First-principles data

rock-salt LiCl (space group #225), (001) in-plane biaxial strain of +1.2% by PET-OMat-S (machine-learned potential) → volume per atom 17 Å³/atom [expt.: unstrained LiCl (Fm-3m): volume = 17.00 Å³/atom (diffraction)]
LiBGeO₄ (space group #82) by PBEsol (remark: doubtful) → direction-averaged hole mass mh (harmonic mean) 3.934 mₑ
3C-SiC, -3% uniaxial deformation along [001] by Tersoff (force field) → E(ε) − E(0) 8.854 meV per atom, longitudinal stress in uniaxial tension (+) or compression (−) -8.962 GPa
Nb2W2C3 (space group I4/mmm) by SevenNet-0 (machine-learned potential) → G_Hill 76.78 GPa, isotropic Young's modulus in the Voigt–Reuss–Hill (VRH) scheme 213.4 GPa, stiffness matrix element C11 556.1 GPa, stiffness matrix element C12 237.6 GPa, stiffness matrix element C13 221.9 GPa, stiffness matrix element C33 443.4 GPa
half-Heusler LiZnAs (space group F-43m) by PET-OMat-S+D3(BJ) (machine-learned potential) → average lattice thermal conductivity at 300 K 8.076 W/(m K), isotropic average of the lattice thermal conductivity tensor at 300 K in the absence of isotopic disorder 8.275 W/(m K)
InSc₂N₃ (space group #139), (001) in-plane biaxial strain of -0.75% by PBEsol → perpendicular strain ε⊥ along the (001) normal 0.553 %
CuScS₂ (space group #156) by PBEsol → lowest Γ-point phonon frequency excluding acoustic modes (imaginary reported as negative) 108.7 1/cm, average lattice thermal conductivity at 300 K 5.292 W/(m K), in-plane (⊥ c) lattice thermal conductivity at 300 K 5.834 W/(m K), lattice thermal conductivity in the c direction at 300 K 4.209 W/(m K), isotropic average of the lattice thermal conductivity tensor at 300 K in the absence of isotopic disorder 5.316 W/(m K)
diamond-cubic Ge (space group #227) by WC → DOS within ~0.2 eV of EF 0.020 states/eV per atom
ZrGeSb (space group P4/nmm), on the lattice of TiGeSb by PBEsol → average nearest-neighbor distance 2.725 Å, ⟨d⟩ from the Zr site to its 9 NNs 2.805 Å
V₃HfN₄ (space group #123) by PBEsol → lowest Γ-point phonon frequency excluding acoustic modes (imaginary reported as negative) -101.7 1/cm
cubic BN, (111) in-plane biaxial strain of -1% by HSE06@PBE → calculated band gap Eg 5.9 eV [expt.: unstrained BN (β, F-43m): band gap = 6.27 eV (indirect)]
AlCuCoTi (space group #99) by PBEsol → unit-cell edge length a 2.803 Å, unit cell dimension c 6.441 Å, crystal density 6.477 g/cm^3, average nearest-neighbor distance 2.494 Å
cubic SrF2 (space group Fm-3m) by HSEsol → calculated min. direct gap 9.086 eV
AlCo (space group #221), cell parameters taken from RuAl by PBEsol → calculated band gap Eg 0.0 eV [expt.: unstrained AlCo (Pm-3m): band gap = 0 eV (metallic, no gap)]
W5Mo3 (space group R32) by PET-OMat-S (machine-learned potential) → E_f 0.1 eV/atom
antifluorite K₂Se, at 2 GPa by PBE → calculated min. direct gap 2.505 eV
WGeTa (space group I4mm) by PBEsol → ΘD (elastic) 306.7 K
fluorite CdF₂ (space group #225), (001) in-plane biaxial strain of -1.6% by PBEsol → crystal density 6.492 g/cm^3, average nearest-neighbor distance 2.321 Å, shortest Cd–neighbor distance in the first coordination shell 2.321 Å, maximum first-shell bond length around cadmium 2.321 Å, perpendicular strain ε⊥ along the (001) normal 1.323 % [expt.: unstrained CdF2 (Fm-3m): density = 6.33 g/cm³ (298 K)]
zinc-blende HgSe by PBE+D3(BJ) → volume per atom 30 Å³/atom [expt.: volume = 28.07 Å³/atom (diffraction)]
hexagonal diamond Si (space group #194) by HSE06@PBE → calculated min. direct gap 1.693 eV [expt.: Si (Fd-3m): smallest direct gap = 3.48 eV]
rock-salt SrS, (001) in-plane biaxial strain of +1.5% by GW (G₀W₀@PBE) → calculated min. direct gap 4.448 eV [expt.: unstrained SrS (NaCl type, Fm-3m): smallest direct gap = 4.83 eV (single crystal, 2 K, direct gap at X point)]
rock-salt ZrN (space group #225), +1.5% uniaxial deformation along [110] by PET-OMAD-S (machine-learned potential) → volume per atom 12 Å³/atom [expt.: unstrained ZrN (Fm-3m): volume = 11.99 Å³/atom (diffraction)]
ordered Mg₀.₅Zn₀.₅Se (space group #156) by LDA+SOC → direction-averaged hole mass mh (harmonic mean) 0.315 mₑ
cubic perovskite HgCsF₃ by revPBE (remark: doubtful) → direction-averaged hole mass mh (harmonic mean) 0.967 mₑ